formula & space group & system & theory & remark & result & experimental value \\
\hline
K$_3$P (potassium phosphide) & #194 & - & DFT (LDA) & - & atomic volume 31.7 Å3/atom & - \\
Co$_5$Cu$_3$ & #42 & - & DFT-PBEsol & - & atomic volume 10.7 Å3/atom & - \\
PdPtSi$_2$ & #11 & uniaxial [010] strain of -0.5% & DFT-PBEsol & - & lattice parameter a 5.552 Å; b lattice parameter 3.537 Å; cell parameter along the c axis 5.992 Å; ρ$_{calc}$ 10.10 g/cm³; average nearest-neighbor distance 2.426 Å; shortest center-to-vertex distance in the Pt coordination polyhedron 2.431 Å & - \\
B$_2$NSb & #187 & - & rev-vdW-DF2 & - & E$_f$ 1.59 eV/atom & - \\
Hf4SnGeSi2O16 & P-4m2 & - & DFT-PBE & - & atomic volume 11.8 Å3/atom & - \\
Hf4ZrTiSi2O16 & P-4m2 & - & PET-OMat-S (machine-learned potential) & - & isotropic shear modulus μ (Hill approximation) 33.65 GPa; polycrystalline Young's modulus (Hill) 95.48 GPa; elastic stiffness coefficient c$_{11}$ 346.9 GPa; elastic stiffness coefficient c$_{12}$ 95.77 GPa; elastic stiffness coefficient c$_{13}$ 136.8 GPa; elastic stiffness coefficient c$_{33}$ 332.3 GPa & - \\
HgCl (mercurous chloride) & #225 & - & rev-vdW-DF2 & - & atomic volume 26.1 Å3/atom & HgCl (I4/mmm): volume 27.35 Å³/atom (diffraction) \\
VAl & #187 & under biaxial strain of +4.5% in the (0001) plane & DFT-PBEsol & - & out-of-plane strain normal to (0001) -1.937 % & - \\
Li$_2$TaNbO$_6$ & #146 & under biaxial strain of +2.25% in the (10$\bar{1}$0) plane & MACE-MPA-0 (machine-learned potential) & - & atomic volume 12.1 Å3/atom & - \\
ordered Ti$_{0.5}$Zr$_{0.5}$C & #123 & at the lattice parameters of TiTaC$_2$ & SevenNet-0 (machine-learned potential) & - & isotropic shear modulus μ (Hill approximation) 176.6 GPa; polycrystalline Young's modulus (Hill) 444.4 GPa; elastic stiffness coefficient c$_{11}$ 527.9 GPa; elastic stiffness coefficient c$_{12}$ 286.0 GPa; elastic stiffness coefficient c$_{13}$ 84.22 GPa; elastic stiffness coefficient c$_{33}$ 792.8 GPa & - \\
K$_5$NaTe$_3$ & #189 & - & SevenNet-0 (machine-learned potential) & without LO-TO splitting & highest optical phonon frequency at Γ 190 cm⁻¹ & - \\
WMoRuO9 & P4mm & -1% biaxial strain in the (110) plane & PET-OMat-S (machine-learned potential) & - & total energy per atom referenced to zero strain 3.326 meV per atom; mean in-plane normal stress in the tension-positive convention -3.881 GPa & - \\